Simulation summary

r2SCAN meta-GGA gives Y2Mg2Co intermetallic (#15) a net moment of 0.0 μB per atom.
r2SCAN meta-GGA gives Mn4Ge2CN (#164) a net moment of 0.0 μB per atom.
r2SCAN meta-GGA predicts that NiIr3 intermetallic (#65) has a net moment of 0.5 μB per atom.
r2SCAN meta-GGA gives vanadium iron boride (V2FeB2) (#71) a net moment of 0.4 μB per atom.
r2SCAN+rVV10 predicts that titanium vanadium sulfide (Ti2VS6) (#2) has a net moment of 0.1 μB per atom.
r2SCAN+rVV10 gives nickel vanadium telluride (NiVTe4) (#12) a net moment of 0.0 μB per atom.
r2SCAN+U+rVV10 gives Ni(OH)Cl (#160) a net moment of 0.0 μB per atom.
r2SCAN meta-GGA gives sodium lithium rhodium oxide (NaLi3Rh2O6) (#12) a net moment of 0.2 μB per atom.
r2SCAN+U+rVV10 predicts that Tl2MnI2Br2 (C2/m) has a net moment of 0.0 μB per atom.
r2SCAN meta-GGA gives lithium niobium oxide (LiNb8O14) (#55) a net moment of 0.0 μB per atom.
r2SCAN meta-GGA gives CrMnFe6 intermetallic (#166) a net moment of 2.0 μB per atom.
r2SCAN meta-GGA gives Hf2MoCo intermetallic (#225) a net moment of 0.0 μB per atom.
r2SCAN meta-GGA predicts that Sc5Co4Au intermetallic (#123) has a net moment of 0.0 μB per atom.
r2SCAN meta-GGA predicts that quaternary Heusler MnCoRhSn has a net moment of 1.3 μB per atom. As measured, it has a saturation moment per atom of 1.208 μB (5 K, SQUID magnetometry).
r2SCAN meta-GGA gives CrRh12Zn3 intermetallic (#123) a net moment of 0.0 μB per atom.
r2SCAN+rVV10 predicts that VTe3 (P21/c) has a net moment of 0.0 μB per atom.